Calculated properties

With HISS, we obtain for InLuSe2 (R3m) (+1% biaxial strain in the (0001) plane, other dimensions held) (remark: without LO-TO splitting) a maximum zone-center phonon frequency (no LO-TO splitting) of 168 1/cm. Calculations on ZnBe2 (Fd-3m) with hybrid DFT (HSE06) (remark: without LO-TO splitting) yield a maximum zone-center phonon frequency (no LO-TO splitting) of 751 1/cm. With r²SCAN+D3(BJ)-ATM, we obtain for AlK2F5 (P4/mmm) (remark: without LO-TO splitting) a maximum zone-center phonon frequency (no LO-TO splitting) of 641 1/cm. With SOGGA11, we obtain for Ca2SrO3 (P-3m1) (remark: without LO-TO splitting) a maximum zone-center phonon frequency (no LO-TO splitting) of 458 1/cm. Calculations on SiSe2 (P-3m1) (on the lattice of SiS2) with vdW-DF3-opt2 (remark: without LO-TO splitting) yield a maximum zone-center phonon frequency (no LO-TO splitting) of 496 1/cm. As measured, unstrained SiSe2 (bulk chain structure of edge-sharing tetrahedra, Ibam) has a highest zone-centre phonon of 515 cm⁻¹ (Raman). Calculations on PdCsBr3 (C2/m) (+4.5% biaxial strain in the (100) plane, other dimensions held) with DFT (r2SCAN) (remark: without LO-TO splitting) yield a maximum zone-center phonon frequency (no LO-TO splitting) of 255 1/cm. With hybrid DFT (HSE06), we obtain for Zn3Cd3SeTe5 (P3m1) (+1% uniaxial strain along [0001]) (remark: without LO-TO splitting) a maximum zone-center phonon frequency (no LO-TO splitting) of 215 1/cm. With DFT (r2SCAN), we obtain for zinc blende GaN (remark: without LO-TO splitting) a maximum zone-center phonon frequency (no LO-TO splitting) of 551 1/cm. Measurements on it find a highest zone-centre phonon of 552 cm⁻¹. Calculations on SiC (P3m1) (+3% uniaxial strain along [11-20]) with hybrid DFT (HSE06) (remark: without LO-TO splitting) yield a maximum zone-center phonon frequency (no LO-TO splitting) of 948 1/cm. In experiments on unstrained SiC (3C (zinc blende), F-43m), the highest zone-centre phonon is 797.5 cm⁻¹ (292 K, FTIR reflectance). With hybrid DFT (HSE06), we obtain for Y2Si3 (Imm2) (remark: without LO-TO splitting) a maximum zone-center phonon frequency (no LO-TO splitting) of 461 1/cm. With hybrid DFT (HSE06), we obtain for Heusler SnCo2Mn (+3% biaxial strain in the (001) plane, other dimensions held) (remark: doubtful; without LO-TO splitting) a maximum zone-center phonon frequency (no LO-TO splitting) of 205 1/cm. With DFT (PBEsol), we obtain for SnCa2O4 (Pbam) (-3% biaxial strain in the (001) plane) (remark: without LO-TO splitting) a maximum zone-center phonon frequency (no LO-TO splitting) of 629 1/cm. With hybrid DFT (HSE06), we obtain for Cr3Si (Pm-3n) (-2.4% biaxial strain in the (110) plane) (remark: without LO-TO splitting) a maximum zone-center phonon frequency (no LO-TO splitting) of 482 1/cm. With DFT (r2SCAN), we obtain for Ca2La4Sn2PN (I4/mmm) (remark: without LO-TO splitting) a maximum zone-center phonon frequency (no LO-TO splitting) of 354 1/cm. Calculations on CuAuCdGeTe4 (I-4) with PET-OMAD-S (machine-learned potential) (remark: without LO-TO splitting) yield a maximum zone-center phonon frequency (no LO-TO splitting) of 210 1/cm. With DFT (LDA), we obtain for InCuPtHf (F-43m) (remark: without LO-TO splitting) a maximum zone-center phonon frequency (no LO-TO splitting) of 159 1/cm. Calculations on GaTiSi (Cmcm) with PET-OMat-S (machine-learned potential) (remark: without LO-TO splitting) yield a maximum zone-center phonon frequency (no LO-TO splitting) of 389 1/cm. With SevenNet-l3i5 (machine-learned potential), we obtain for Mn2SrSb2 (P-3m1) (+1% biaxial strain in the (0001) plane) (remark: not the ground state; without LO-TO splitting) a maximum zone-center phonon frequency (no LO-TO splitting) of 128 1/cm. Calculations on CsCo2P2 (I4/mmm) (+1.6% uniaxial strain along [001], other dimensions held) with DFT (PBEsol) (remark: without LO-TO splitting) yield a maximum zone-center phonon frequency (no LO-TO splitting) of 397 1/cm. Calculations on PbHgAg2Te4 (I-42m) with PET-OMat-S (machine-learned potential) (remark: without LO-TO splitting) yield a maximum zone-center phonon frequency (no LO-TO splitting) of 132 1/cm. With DFT (r2SCAN), we obtain for D0a Cu3Ti (-1% uniaxial strain along [010]) (remark: without LO-TO splitting) a maximum zone-center phonon frequency (no LO-TO splitting) of 277 1/cm. With r²SCAN+D3(BJ), we obtain for TaPtSe3Te (Cm) (remark: without LO-TO splitting) a maximum zone-center phonon frequency (no LO-TO splitting) of 265 1/cm. Calculations on Ag2SbOF5 (Imm2) with SevenNet-l3i5 (machine-learned potential) (remark: without LO-TO splitting) yield a maximum zone-center phonon frequency (no LO-TO splitting) of 700 1/cm. With DFT (r2SCAN), we obtain for GaLi2LuS4 (I-4) (remark: without LO-TO splitting) a maximum zone-center phonon frequency (no LO-TO splitting) of 358 1/cm.